Computed values

With LDA, we obtain for Ge substituting for Al (5-fold site) in Al2O3 [R3m] (1 in 14) a largest local spin magnetic moment μ_spin of 0.541 Bohr magnetons.
Calculations on Cs₂BiSbO₄ [C2, No. 5] with HSE06 yield a calculated max. energy gap near EF of 3.264 eV and a calculated HOMO-LUMO energy gap ΔEHL of 3.264 eV.
With PBEsol, we obtain for the (0 1 0) face of hafnium orthosilicate (HfSiO₄) [Cmmm, No. 65] (6.6 Å slab) (remark: doubtful: it includes the strain energy of another functional's geometry) a surface energy σ of 1.12 J m⁻².
With PBE, we obtain for LaRu₂Si₂ [I4/mmm, No. 139] a DOS near EF (about ±0.4 eV) of 0.475 states/eV per atom.
With r2SCAN, we obtain for the (100) surface of ZrO2 [Pca21] (10.6 Å film) (remark: doubtful: it includes the strain energy of another functional's geometry) a surface energy σ of 1.49 J m⁻². When ZrO2 (amorphous) is measured, the mean surface energy is 0.7 J/m² (surface enthalpy, derived from calorimetric data).
Calculations on the neutral P vacancy (VP) (site 2 of 6) in In₄Ga₃P₆As [Cm, No. 8] (calculated in a cell of 28 atoms) with LDA yield a calculated HOMO-LUMO energy gap ΔEHL of 0.000 eV.
Calculations on Ni substituting for Cu in theta-Al2Cu [I4/mcm] (1 in 8) with PBE (remark: doubtful: it includes the strain energy of another functional's geometry) yield a substitution energy E_sub of -0.90 eV.
With LDA, we obtain for the (0 0 1) face of cobalt monoboride (CoB) [Pnma, No. 62] (5.8 Å slab) (remark: doubtful: it includes the strain energy of another functional's geometry) a surface energy σ of 3.74 J m⁻².
With PET-OMat-S (machine-learned potential), we obtain for the neutral Se vacancy (VSe) in Tl₃AsSe₂S [Cm, No. 8] (28-site supercell, all Δμ = 0 relative to the elemental phases) a defect formation enthalpy ΔHf of 1.31 eV.
With r2SCAN, we obtain for Cu3Au-type Pt₃Cd (1 1 1) (4.6 Å slab) a DOS near EF (about ±0.2 eV) of 1.043 states/eV per atom.
With PBEsol, we obtain for MnFeNi₂ (1 0 0) [I4̄m2, No. 119] (7.1 Å slab) a DOS near EF (about ±0.2 eV) of 1.010 states/eV per atom, a spin polarisation of the electronic states near the Fermi level of -49.95 % and a largest local spin magnetic moment μ_spin of 3.991 Bohr magnetons.
With PBE, we obtain for AlGaSbBi [I2₁2₁2₁, No. 24] a mixing energy relative to Ga₂SbBi and Al₂SbBi in the I4̄2d structure of 3.834 meV per atom.
With HSE06@PBE, we obtain for 2H-zinc(II) selenide (101̄0) (3.4 Å slab) a calculated minimum direct band gap of 3.301 eV. Experimentally, bulk ZnSe (wurtzite, P63mc) has a band gap of 2.8 eV (0 K, direct).
Calculations on RuIr (112̄0) [P6̄m2, No. 187] (5.5 Å slab) with PBE yield a work function of 4.72 eV.
With HSE06@PBE, we obtain for a sheet of BiSbSeTe2 [C2/m] (1 layer) an electron affinity (EA) of 4.13 eV.
Calculations on B20 nickel monosilicide (0 0 1) (6.7 Å slab) with LDA yield a surface energy σ of 1.21 J m⁻².
Calculations on a sheet of VS2 [P-3m1] (2 layers) with PBE+D3(BJ) yield a work function of 5.50 eV.
With r2SCAN, we obtain for a (010)-oriented film of WMoSi₄ (~8 Å thick ({001} of the parent tetragonal lattice), outermost Si replaced by As) (remark: doubtful) a work function of 4.91 eV.
With r2SCAN, we obtain for a freestanding sheet of lead(II) bromide (PbBr₂) [P6₃mc, No. 186] (4-layer) (remark: doubtful) an ionization energy of 7.12 eV.
With HSEsol, we obtain for In4Ga4As4BiSb3 [R3m] (remark: doubtful: it includes the strain energy of another functional's geometry) a mixing energy relative to InGaAsBi and InGaAsSb in the R3m structure of 3.636 meV per atom.
With PBEsol, we obtain for ZrSiN₂F₂ [Fdd2, No. 43] a calculated band-gap energy of 3.02 eV.
Calculations on Sn₂PbSi (0 1 0) [P2₁/m, No. 11] (8.9 Å slab) with r2SCAN+SOC yield a DOS near EF (about ±0.2 eV) of 0.307 states/eV per atom.
Calculations on a sheet of r-BN [R3m] (1 layer) with HSE06@PBE yield an ionization energy of 6.63 eV.
Calculations on the (001) surface of CdO [Fm-3m] (11.8 Å film) with r2SCAN+D3(BJ) yield a calculated minimum direct band gap of 1.507 eV. Experimentally, CdO (Fm-3m) has a smallest direct gap of 2.22 eV (polycrystal, optical, degenerate n-type, annealed at 800 C, Burstein-shifted, photocurrent spectroscopy).
With MACE-MPA-0 (machine-learned potential), we obtain for a neutral Hf vacancy in HfOS [P213] (24-atom cell, from the pure elements) a defect formation enthalpy ΔHf of 8.80 eV.
With r2SCAN, we obtain for Cd substituting for Bi in Bi2Al4O9 [Pbam] (1 in 4) a lattice parameter along the a axis of 7.596 angstrom, a unit-cell parameter b of 8.148 angstrom, a unit-cell edge length c of 5.723 angstrom, a ⟨dNN⟩ (dopant site, 4-fold coordination) of 2.257 angstrom and a change in cell volume per atom of -0.977 %.
Calculations on a freestanding sheet of GeBi₂Te₄ [R3m, No. 160] (layer count 1) with rev-vdW-DF2 yield a calculated band-gap energy of 0.38 eV. When bulk GeBi2Te4 (alloy, R-3m) is measured, the band gap is 0.18 eV (10 K, photon-energy-dependent ARPES).
With PBEsol, we obtain for β1-NiZn (1 1 0) (3.8 Å slab) a surface energy σ of 1.83 J m⁻².
With PBEsol, we obtain for Sr₂PH (112̄0) [P3m1, No. 156] (8.8 Å slab) a surface energy σ of 0.60 J m⁻².
Calculations on ilmenite-type lithium tantalate with MACE-MPA-0 (machine-learned potential) yield a formation energy from the elements of -2.84 eV per atom. In the lab, LiTaO3 (rhombohedral, R3c) shows a formation enthalpy of -1416 kJ/mol (powder, 298 K, oxide melt solution calorimetry with thermochemical cycle).
Calculations on Zn₂PI (112̄0) [P3m1, No. 156] (6.1 Å slab) with HSE06@PBE yield an electron affinity (EA) of 3.22 eV.
Calculations on Pb₃CGe₂ [F222, No. 22] with PBEsol yield an atomic volume of 26.8 Å³ per atom.